According to PET-MAD-S 1.6 (machine-learned potential), NbO₈Ta₂W (Imm2) has a V/N of 11.6 Å^3/atom.

According to DFT (PBEsol), 10H-ZnS (P63mc) has an effective mass of electrons of 0.17 m_0. Experimentally, ZnS (phase not stated) has an electron mass of 0.27 m_e (300 K, zincblende and wurtzite not distinguished).

According to DFT (r2SCAN), NaIn2 (I4/mmm) has a formation energy of -0.19 eV per atom.

At the DFT (PBEsol) level, antiperovskite Ca₃OSn shows a K_0 of 60 GPa.

At the DFT (PBE) level, GeSc2Se2Te2 (Imm2) (at 4 GPa) shows a calculated bandgap energy of 0.00 eV.

At the GFN1-xTB (tight binding) level, PbSi₉ (I-4m2) shows a lowest q = 0 optical phonon frequency ν_opt (minus sign if imaginary) of 38.85 cm^-1.

At the rigid-ion Morse (force field) level, GeO₈Zr₃ (C2/m) shows a K_0 of 262 GPa.

At the DFT (r2SCAN) level, MgO₂Zn (Cm) (uniaxial strain ∥ [001]: +3%) shows a calculated bandgap energy of 2.30 eV. When MgO2Zn (alloy, P63mc) is measured, the band gap is 4.5 eV (film).

At the DFT (PBEsol) level, a 2D form of Sb₂Te₃ shows a CBM depth below vacuum of 4.29 eV.

According to DFT (PBE), Co₁₂Ge₇Y₂ (P-6) has a formation energy of -0.33 eV per atom.

According to DFT (PBE), AgAsCa (P-62m) (under biaxial strain of +0.8% in the (0001) plane) (remark: without LO-TO splitting) has an ω_max(Γ) of 222 cm^-1.

At the DFT (PBEsol) level, CrSb₂ (Pnn2) (uniaxial strain ∥ [010]: -1.2%) shows a net magnetization of 0.00 Bohr magnetons per atom. Measurements on unstrained CrSb2 (I4/mcm) find a saturation moment per atom of 0.4 μB (saturation moment).

According to DFT (PBE), CoNi₂RuSi₈ (P2/m) (under biaxial strain of -3% in the (001) plane) has an electronic density of states near the Fermi level (within about 0.4 eV) of 0.276 states/eV per atom, a strain-induced change in total energy of 19.78 meV atom⁻¹ and a mean biaxial stress (tension positive) of -7.947 GPa.

According to DFT (PBEsol), cubic perovskite MnO₃Sr (remark: not the ground state) has a K_0 of 187 GPa. When MnO3Sr (6-layer polytype, P63/mmc) is measured, the bulk modulus is 143.7 GPa (powder, synchrotron XRD in diamond anvil cell).

At the DFT (PBE) level, GeSb (Fm-3m) (under biaxial strain of +1% in the (001) plane) shows a calculated bandgap energy of 0.00 eV.

At the PET-OMat-S (machine-learned potential) level, AgCuNiSn (F-43m) shows a single-crystal elastic constant C11 of 111.5 GPa, a single-crystal elastic constant C12 of 112.3 GPa and a single-crystal elastic constant C44 of 41.86 GPa.